zinc-blende CdSe (F-43m, cubic), +2.4% equibiaxial strain in (110)
functional: GLLB-SC
calculated smallest direct gap: 1.123 eV
measured: unstrained CdSe (sphalerite, F-43m): band gap = 1.7 eV (300 K, direct)

HfCrAs2 (P-3m1, trigonal), -1% equibiaxial strain in (0001)
functional: HSEsol
V/N: 18 A^3/atom

Ge2Sn4Se5Te (P3m1, trigonal)
functional: LDA
remark: doubtful: the k-points may have missed a band edge, or a crossing of bands
calculated smallest direct gap: 0.481 eV

Li3Cs2I5 (C2/m, monoclinic)
functional: PBEsol
lowest ω_opt(Γ) (< 0 if imaginary): 28.43 cm⁻¹
direction-averaged optical dielectric constant: 3.424
directionally averaged long-wavelength refractive index: 1.851

Ti3N4 (R-3m, rhombohedral)
functional: r2SCAN
remark: without LO-TO splitting
highest-frequency Γ mode without LO–TO splitting: 715 cm⁻¹

GaIn2Cd3P3Se3 (Cm, monoclinic), at 1 GPa
functional: PBEsol
lowest ω_opt(Γ) (< 0 if imaginary): 41.58 cm⁻¹

GaAuTe2 (I-42d, tetragonal)
functional: HSE06
calculated VBM–CBM gap: 0.3 eV

BaSe3 (P-421m, tetragonal)
functional: sX-LDA
calculated smallest direct gap: 1.625 eV
measured: smallest direct gap = 1.7 eV (powder, optical absorption edge)